Simulation summary

LiCaP [No. 62] was studied in r2SCAN meta-GGA, where its volume equals 19.0 Å3/atom.
Mn16MoSi15O48 [No. 1] was studied in r²SCAN+U, where its volume equals 11.6 Å3/atom.
Th5OsPt4 [I4/m] was studied in r²SCAN+rVV10, where its volume equals 25.3 Å3/atom.
InGa4Sb5 [R3m] was studied in r²SCAN+rVV10, where its volume equals 29.7 Å3/atom.
Within r2SCAN meta-GGA, MoRhSi [Pnma] is found to have a volume of 13.9 Å3/atom.
Within r²SCAN+rVV10, GeSi2S6 [No. 15] is found to have a volume of 22.2 Å3/atom.
Within r2SCAN meta-GGA, Tm7Ta8MoC16 [P-1] is found to have a volume of 12.4 Å3/atom.
Ba2CrMoO6 [Fm-3m] was studied in r2SCAN meta-GGA, where its volume equals 12.8 Å3/atom.
Within HSE06 hybrid DFT, Na3GeTaSi3O12 [No. 206] is found to have a volume of 10.6 Å3/atom.
NiZnAl4 [No. 140] was studied in r2SCAN meta-GGA, where its volume equals 15.0 Å3/atom.
RuVTe3 [No. 11] was studied in r²SCAN+rVV10, where its volume equals 25.4 Å3/atom.
K2Ba8O8(O2) [No. 1] was studied in r²SCAN+rVV10, where its volume equals 21.1 Å3/atom.
Ba3Lu2O6 [No. 139] was studied in r²SCAN+rVV10, where its volume equals 17.8 Å3/atom.
Within HSEsol, Cu3TaSe2S2 [No. 35] is found to have a volume of 21.5 Å3/atom.
Sr2ZnMoO6 [No. 14] was studied in r²SCAN+rVV10, where its volume equals 12.3 Å3/atom. Experimentally, Sr2ZnMoO6 (I4/m) has a volume of 12.46 Å³/atom (diffraction).
CaFeO(AsO4) [No. 19] was studied in HSE06 hybrid DFT, where its volume equals 12.7 Å3/atom.